Computed values

Y5Si4 (P21/c, monoclinic) | DFT-r2SCAN | maximum local magnetic moment 0.08 Bohr magnetons | Js 0.02 T | magnitude of the spin polarization at the Fermi level 23 %
Li3FeCr2O6 (C2/m, monoclinic) | r²SCAN+U | maximum local magnetic moment 3.97 Bohr magnetons | Js 0.00 T | ferromagnetic stabilization energy relative to the lowest competing magnetic order -44 meV per magnetic atom
YNiBiO (P4/nmm, tetragonal) | DFT-r2SCAN (remark: the magnetic order is undecided) | maximum local magnetic moment 0.53 Bohr magnetons | Js 0.10 T | magnitude of the spin polarization at the Fermi level 35 % | ferromagnetic stabilization energy relative to the lowest competing magnetic order 1 meV per magnetic atom
MgCrTi(PO4)3 (R3c, rhombohedral) | r²SCAN+U (remark: the magnetic order is undecided) | maximum local magnetic moment 2.38 Bohr magnetons | Js 0.16 T | ferromagnetic stabilization energy relative to the lowest competing magnetic order 0.0 meV per magnetic atom
Ti5VCo4 (P4/mmm, tetragonal) | DFT-r2SCAN | maximum local magnetic moment 1.42 Bohr magnetons | Js 0.11 T | magnitude of the spin polarization at the Fermi level 48 %
Cs3Mn2Br7 (I4/mmm, tetragonal) | r²SCAN+rVV10 | maximum local magnetic moment 4.44 Bohr magnetons | Js 0.00 T | ferromagnetic stabilization energy relative to the lowest competing magnetic order -49 meV per magnetic atom
CrPd5PtTe2 (I4mm, tetragonal) | DFT-r2SCAN | maximum local magnetic moment 3.46 Bohr magnetons | Js 0.00 T | magnitude of the spin polarization at the Fermi level 0.00 % | ferromagnetic stabilization energy relative to the lowest competing magnetic order -70 meV per magnetic atom
2H-AgFeO2 (P63/mmc) | r²SCAN+U | maximum local magnetic moment 4.01 Bohr magnetons | Js 0.00 T | ferromagnetic stabilization energy relative to the lowest competing magnetic order -13 meV per magnetic atom
Bi12FeTa3O28 (P1, triclinic) | DFT-r2SCAN (remark: the magnetic order is undecided) | maximum local magnetic moment 2.29 Bohr magnetons | Js 0.05 T | ferromagnetic stabilization energy relative to the lowest competing magnetic order -1 meV per magnetic atom
Co6Si2B (P-62m, hexagonal) | DFT-r2SCAN | maximum local magnetic moment 1.47 Bohr magnetons | Js 0.00 T | magnitude of the spin polarization at the Fermi level 0.00 % | ferromagnetic stabilization energy relative to the lowest competing magnetic order -7 meV per magnetic atom
NdZr15O32 (P1, triclinic) | PBE0 (remark: 4f moments left out; the magnetic order is undecided) | maximum local magnetic moment 0.74 Bohr magnetons | Js 0.02 T
MnFeB2 (P21/m, monoclinic) | DFT-r2SCAN | maximum local magnetic moment 2.17 Bohr magnetons | Js 1.48 T | magnitude of the spin polarization at the Fermi level 17 % | ferromagnetic stabilization energy relative to the lowest competing magnetic order 59 meV per magnetic atom; vs measured: MnFeB2 (alloy, Pnma): saturation moment per atom = 0.6816 μB (magnetometry)
LiMnHfSe4 (Imma, orthorhombic) | DFT-r2SCAN | maximum local magnetic moment 3.87 Bohr magnetons | Js 0.00 T | ferromagnetic stabilization energy relative to the lowest competing magnetic order -10 meV per magnetic atom
Ba6Pd (Pnma) | DFT-r2SCAN (remark: the magnetic order is undecided) | maximum local magnetic moment 0.03 Bohr magnetons | Js 0.02 T | magnitude of the spin polarization at the Fermi level 1 %
GdCu2 (P6/mmm, hexagonal) | DFT-r2SCAN | maximum local magnetic moment 7.12 Bohr magnetons | Js 0.00 T | magnitude of the spin polarization at the Fermi level 0.00 % | ferromagnetic stabilization energy relative to the lowest competing magnetic order -12 meV per magnetic atom
Cu2Mg11O13 (Immm) | DFT-r2SCAN (remark: the magnetic order is undecided) | maximum local magnetic moment 0.65 Bohr magnetons | Js 0.10 T | magnitude of the spin polarization at the Fermi level 100 % | ferromagnetic stabilization energy relative to the lowest competing magnetic order 1 meV per magnetic atom